Calculated properties

Bismuth at the germanium position in tetragonal GeSi9 [I-4, No. 82] (1-in-4 replacement) was studied in SCAN, where its theoretical maximum bandgap in the neighbourhood of the Fermi energy equals 0.687 eV and its theoretical occupied-unoccupied gap equals 0.000 eV.

Within PBEsol, tetragonal CdAlInTe4 [I-4, No. 82] is found to have a theoretical maximum bandgap in the neighbourhood of the Fermi energy of 1.279 eV and a theoretical occupied-unoccupied gap of 1.279 eV.

Within PBE0, a neutral S vacancy in Cd3ZnS4 [P-42m] (under -0.5% of biaxial strain in the (001) plane, 32-atom cell) is found to have a theoretical maximum bandgap in the neighbourhood of the Fermi energy of 3.401 eV and a theoretical occupied-unoccupied gap of 3.401 eV.

Within HSE06, indium at the cadmium position in trigonal PbCdI4 [P3m1, No. 156] (1-in-4 replacement) is found to have a theoretical maximum bandgap in the neighbourhood of the Fermi energy of 0.914 eV and a theoretical occupied-unoccupied gap of 0.000 eV.

Within vdW-DF-C09, Au substituting for Mg in orthorhombic MgSiN2 [Pna21] (1 in 8) is found to have a theoretical maximum bandgap in the neighbourhood of the Fermi energy of 2.651 eV and a theoretical occupied-unoccupied gap of 0.000 eV. In the lab, undoped MgSiN2 (Pna21) shows a band gap of 5.6 eV (X-ray emission and absorption).

Within LAK, monoclinic In4AlP5 [Cm, No. 8] is found to have a theoretical maximum bandgap in the neighbourhood of the Fermi energy of 1.791 eV and a theoretical occupied-unoccupied gap of 1.791 eV. When Al0.2In0.8P (P63mc) is measured, the band gap is 1.8 eV (nanostructure, 300 K, broad cathodoluminescence peak assigned to the shell).

A neutral silicon-on-carbon antisite defect in monoclinic Si2CO6 [C2, No. 5] (36 atoms/cell) was studied in PBE0@PBE, where its theoretical maximum bandgap in the neighbourhood of the Fermi energy equals 9.188 eV and its theoretical occupied-unoccupied gap equals 9.188 eV.

Within HSE06@PBE, a neutral selenium-on-sulfur antisite defect in hexagonal W2SSe3 [P-6m2, No. 187] (36 atoms/cell) is found to have a theoretical maximum bandgap in the neighbourhood of the Fermi energy of 1.176 eV and a theoretical occupied-unoccupied gap of 1.176 eV.

A neutral zinc-on-tellurium antisite defect in tetragonal CdZnTe2 [P-4m2, No. 115] (32 atoms/cell) was studied in HSE06 (remark: doubtful), where its theoretical maximum bandgap in the neighbourhood of the Fermi energy equals 0.967 eV and its theoretical occupied-unoccupied gap equals 0.967 eV.

A neutral missing oxygen atom in alpha-PbO2-type SnO2 (48 atoms/cell) was studied in r²SCAN, where its theoretical maximum bandgap in the neighbourhood of the Fermi energy equals 1.587 eV and its theoretical occupied-unoccupied gap equals 1.587 eV. When SnO2 (Pbcn) is measured, the band gap is 3.74 eV (film, optical transmission).

Within HSE06, rhombohedral Sc2InAlO6 [R3, No. 146] is found to have a theoretical maximum bandgap in the neighbourhood of the Fermi energy of 5.529 eV and a theoretical occupied-unoccupied gap of 5.529 eV.

Gallium at the silicon position (site 3 of 3) in moissanite-6H (SiC) (1-in-24 replacement) was studied in PBE, where its theoretical maximum bandgap in the neighbourhood of the Fermi energy equals 1.783 eV and its theoretical occupied-unoccupied gap equals 0.000 eV. As measured, undoped SiC (6H, P63mc) has a band gap of 2.86 eV (300 K).

Aluminum at the zinc position (site 1 of 3) in 6H-ZnSe [P63mc, No. 186] (1-in-18 replacement) was studied in PBE, where its theoretical maximum bandgap in the neighbourhood of the Fermi energy equals 1.158 eV and its theoretical occupied-unoccupied gap equals 0.000 eV. In the lab, undoped ZnSe (F-43m) shows a band gap of 2.67 eV (300 K, direct).

Within mBJ, N substituting for C in C [Fd-3m] (1 in 32) is found to have a theoretical maximum bandgap in the neighbourhood of the Fermi energy of 4.359 eV and a theoretical occupied-unoccupied gap of 0.000 eV. When undoped C (diamond, Fd-3m) is measured, the band gap is 5.5 eV.

InGaAl2N4 [P-42m] was studied in HSE06@PBE, where its theoretical maximum bandgap in the neighbourhood of the Fermi energy equals 3.107 eV and its theoretical occupied-unoccupied gap equals 3.107 eV.

Within HSEsol, orthorhombic InAlPSb [Pmm2, No. 25] is found to have a theoretical maximum bandgap in the neighbourhood of the Fermi energy of 0.831 eV and a theoretical occupied-unoccupied gap of 0.831 eV.

Within PBEsol, rhombohedral GeSiC2 [R3m, No. 160] is found to have a theoretical maximum bandgap in the neighbourhood of the Fermi energy of 1.328 eV and a theoretical occupied-unoccupied gap of 1.328 eV.

Br substituting for S (next to 2 Si) in SnSiS4 [P-4m2] (1 in 16) was studied in B3LYP (remark: doubtful), where its theoretical maximum bandgap in the neighbourhood of the Fermi energy equals 1.568 eV, its net μ_spin per cell equals 0.250 Bohr magnetons and its maximum local spin moment equals 0.025 Bohr magnetons.

Within r²SCAN, tetragonal SnSiO4 [I-4, No. 82] is found to have a theoretical maximum bandgap in the neighbourhood of the Fermi energy of 3.971 eV and a theoretical occupied-unoccupied gap of 3.971 eV.

Germanium at the phosphorus position (site 4 of 5) in monoclinic Ga3Al2P5 [Cm, No. 8] (1-in-15 replacement) was studied in r²SCAN, where its theoretical maximum bandgap in the neighbourhood of the Fermi energy equals 1.546 eV and its theoretical occupied-unoccupied gap equals 0.000 eV.

N substituting for O in RbTlO [P4/nmm] (1 in 8) was studied in rSCAN, where its theoretical maximum bandgap in the neighbourhood of the Fermi energy equals 0.933 eV and its theoretical occupied-unoccupied gap equals 0.933 eV.

Within HSE06, rhombohedral Al2PAs [R3m, No. 160] (+1.2% biaxial epitaxial strain on (0001), i.e. {111} referred to the cubic parent cell) is found to have a theoretical maximum bandgap in the neighbourhood of the Fermi energy of 2.129 eV and a theoretical occupied-unoccupied gap of 2.129 eV.

A neutral missing sulfur atom (site 2 of 2) in triclinic Ga2Se2S [P1, No. 1] (30 atoms/cell) was studied in HSEsol, where its theoretical maximum bandgap in the neighbourhood of the Fermi energy equals 2.114 eV and its theoretical occupied-unoccupied gap equals 2.114 eV.

Silicon at the indium position (site 2 of 3) in tetragonal In5P3As2 [I-4m2, No. 119] (10% Si substitution) was studied in LAK, where its theoretical maximum bandgap in the neighbourhood of the Fermi energy equals 0.767 eV and its theoretical occupied-unoccupied gap equals 0.000 eV. Experiment gives In5P3As2 (alloy, F-43m) a band gap of 0.93 eV (film, 4 K, photoluminescence).